DFT results

Formula & Symmetry & System & Method & Volume [Å³/atom] & expt. \\
\hline
wurtzite boron phosphide & P63mc, no. 186 & uniaxially strained by -2.4% along [0001] & DFT-PBEsol & 11 & unstrained BP (F-43m): volume = 11.77 Å³/atom (diffraction) \\
Li4SO3H4 & Pm & - & DFT-PBEsol & 9 & - \\
BrClH2Pb2Se2 & Cm, no. 8 & - & rVV10 & 26 & - \\
Hf2TiN2 & C2/m & - & DFT-PBEsol & 13 & - \\
MgMnPt2 & Pmmm & +2.25% uniaxial strain along [110] & DFT-r2SCAN & 15 & - \\
ScInN2 & P3m1 & at 8 GPa & DFT-PBEsol & 14 & - \\
InIrMgZr & F-43m, no. 216 & uniaxially strained by +1.5% along [110] & PET-OMat-S (machine-learned potential) & 18 & - \\
BiInRb2 & Cmcm, no. 63 & - & DFT-PBEsol & 40 & - \\
B2C2Y & I4/mcm, no. 140 & - & DFT-PBEsol & 10 & - \\
anti-CdI2-type dititanium oxide & - & - & DFT (LDA) & 12 & - \\
CuNa2PS4 & I-42m, no. 121 & - & HSEsol & 21 & - \\
C49 HfSi2 & Cmcm & at 4 GPa & DFT-HSE06 & 16 & HfSi2 (Cmcm) at ambient pressure: volume = 16.23 Å³/atom (diffraction) \\